formula	symmetry	system	theory	remark	result	measured
SiSSe	Cmmm	-	HSE06+D3(BJ)	-	calculated band gap E_g 3.10 eV	-
Sr2Li2AsPO8	Amm2	-	M11-L	-	harmonic average of the effective mass of holes over crystal directions 3.171 m_0	-
orthorhombic indium(I) sulfide (In2S)	No. 63	-	DFT-PBEsol	without LO-TO splitting	highest phonon wavenumber at q = 0 (without LO–TO splitting) 159 cm^-1	-
Cd5S3Te2	Imm2	-	revTPSS	-	calculated lowest direct bandgap 0.428 eV	-
Ti2RuCu	P4/mmm	-	GAM	-	V/N 14.7 Å3/atom	-
trigonal GeSi	No. 164	under biaxial strain of -0.75% in the (0001) plane	DFT-r2SCAN	-	V/N 21.1 Å3/atom	-
3R-WS2	R3m	-2.4% uniaxial strain along [1-100]	optB88-vdW	-	V/N 18.0 Å3/atom	unstrained WS2 (R3m): volume = 17.74 Å³/atom (diffraction)
trigonal AsI4P3Te4	No. 156	-	LDA+SOC	doubtful: it includes the strain energy of another functional's geometry	mixing energy relative to TeAsI and TePI in the P3m1 structure 1.904 meV atom⁻¹	-
rhombohedral B2Pd3	No. 167	-	DFT-PBEsol	-	ab-plane electron-phonon resistivity at 300 K 17.31 μΩ-cm; phonon-limited resistivity along the c axis at 300 K 17.02 μΩ-cm; total EPC strength λ 0.302; conduction-electron mean free path at 300 K 12.46 nm	-
MgIn2Te4	P-42m	-	DFT-r2SCAN	-	electron effective mass m* 0.16 m_0	-
cubic InNi2	No. 227	-	TPSS	-	enthalpy of formation -0.04 eV/atom	-
hexagonal Ga2SeTe	No. 187	-	PET-OMAD-S+D3(BJ) (machine-learned potential)	-	elastic constant C44 16.00 GPa; Voigt-Reuss-Hill Poisson ratio ν_VRH 0.248	-
B1 cadmium selenide	-	under biaxial strain of -1.2% in the (110) plane	DFT-r2SCAN	-	min. optical phonon freq. at Γ (imag. as negative) 89.32 cm^-1	-
monoclinic BaCoCuIr	No. 8	-	DFT-HSE06	doubtful	V/N 22.4 Å3/atom	-
orthorhombic MgS3SeZn3	No. 38	-	SevenNet-l3i5 (machine-learned potential)	-	V/N 21.8 Å3/atom	-
monoclinic GaSb3Se3Te3	No. 6	-	r2SCAN+rVV10	without LO-TO splitting	highest phonon wavenumber at q = 0 (without LO–TO splitting) 213 cm^-1	-
monoclinic AgCa4Pd4Zn	No. 12	-	PET-OMAD-S (machine-learned potential)	-	enthalpy of formation -0.63 eV/atom	-
tetragonal BeSe4Zn3	No. 121	-	DFT (LDA)	-	calculated band gap E_g 1.61 eV	-
monoclinic HfSe2SnTe2	No. 12	under biaxial strain of +2% in the (100) plane	r2SCAN+D3(BJ)	doubtful: this method may have relaxed the cell to another structure than the given one	electronic DOS in a window of about ±0.2 eV centered on the Fermi energy 0.396 states/eV per atom	-
orthorhombic MoPd5	No. 65	-	DFT-HSE06	without LO-TO splitting	highest phonon wavenumber at q = 0 (without LO–TO splitting) 225 cm^-1	-
orthorhombic In2LaPdSi	No. 44	-	DFT (LDA)	-	enthalpy of formation -0.60 eV/atom	-
C2F6O3	P-1	at 3 GPa	rVV10	without LO-TO splitting	highest phonon wavenumber at q = 0 (without LO–TO splitting) 1205 cm^-1	-
rhombohedral B2BaHfO6	No. 148	[11-20] axis strained by +2%, remaining dimensions unchanged	DFT-r2SCAN	-	strain-induced change in total energy 4.063 meV atom⁻¹; uniaxial stress (tension positive) 4.917 GPa	-
tetragonal lanthanum niobate (LaNbO4)	No. 125	-	Hartree-Fock	-	V/N 14.5 Å3/atom	LaNbO4 (C2/c): volume = 13.95 Å³/atom (diffraction)